DFT results

Formula & Space group & Theory & Mean atomic volume [Å3/atom] & experiment \\
\hline
Sc2TaGe2 & P4/mbm, No. 127 & r²SCAN & 18.6 & - \\
LaIr2Ga2 & P4/nmm, No. 129 & r²SCAN & 18.9 & - \\
YMn6GaGe5 & P-6m2 & r²SCAN & 15.3 & - \\
C6H10Cu4I4N8S2 & P-1, No. 2 & r2SCAN+rVV10 & 14.3 & volume = 14.90 Å³/atom (100 K, diffraction) \\
ScCoGa5 & P4/mmm, No. 123 & r²SCAN & 15.8 & - \\
Ag5Zn5Ga2 & C2/m, No. 12 & r²SCAN & 15.7 & - \\
ZrTi2Cu & Immm & r²SCAN & 17.4 & - \\
ZnRhTeO6 & P-31c, No. 163 & r²SCAN & 11.1 & - \\
Ba2Au4InSi3 & P-4m2, No. 115 & r²SCAN & 22.4 & - \\
Y3Ni4Ga4 & Immm, No. 71 & r²SCAN & 17.5 & - \\
MnCo5Ga6 & Immm & r²SCAN & 12.1 & - \\
Y2ScCrS6 & P2_1/c, No. 14 & r²SCAN & 20.1 & - \\
EuPb2P2 & R-3m, No. 166 & r2SCAN+rVV10 & 27.5 & - \\
Ag3In2(PO4)3 & C2/c, No. 15 & r²SCAN & 12.3 & - \\
Li3NpSe4 & P2/c & r²SCAN & 21.8 & - \\
Zr2MnSi2 & P4/mbm, No. 127 & r²SCAN & 17.1 & - \\
pararammelsbergite (NiAs2) & - & r²SCAN & 16.0 & volume = 16.03 Å³/atom (diffraction) \\
SrLa2Ag3 & P4/mmm, No. 123 & r²SCAN & 28.4 & - \\
K3Tl2RhO6 & C2/m, No. 12 & r²SCAN & 14.8 & - \\
TlBaYBr6 & P-31c, No. 163 & r2SCAN+rVV10 & 38.6 & - \\
NaTlPaCl6 & P-31c, No. 163 & r2SCAN+rVV10 & 31.7 & - \\
AgTa(AsO4)2 & P-3m1, No. 164 & r²SCAN & 13.9 & - \\
Li2CdNpF8 & I-4, No. 82 & r²SCAN & 12.2 & - \\
Eu4Mg4Fe3H22 & P-43m, No. 215 & r²SCAN & 9.4 & - \\
SrAg2GaS4 & I-42m, No. 121 & r²SCAN & 21.8 & - \\
Sc3Ru & Immm & r²SCAN & 20.4 & - \\
Mn3Cr3S8 & R-3m & r²SCAN & 18.5 & - \\
Cd3SeF4 & Cc & r²SCAN & 17.7 & - \\
MgPd14Ga & P4/mmm, No. 123 & r²SCAN & 14.9 & - \\
CoCrWO6 & P4_2nm, No. 102 & r2SCAN+U & 10.0 & - \\
Rb3Ag2F6 & I4/mmm, No. 139 & r²SCAN & 19.1 & - \\
Co3Ni12Ir & P4/mmm & r²SCAN & 10.9 & - \\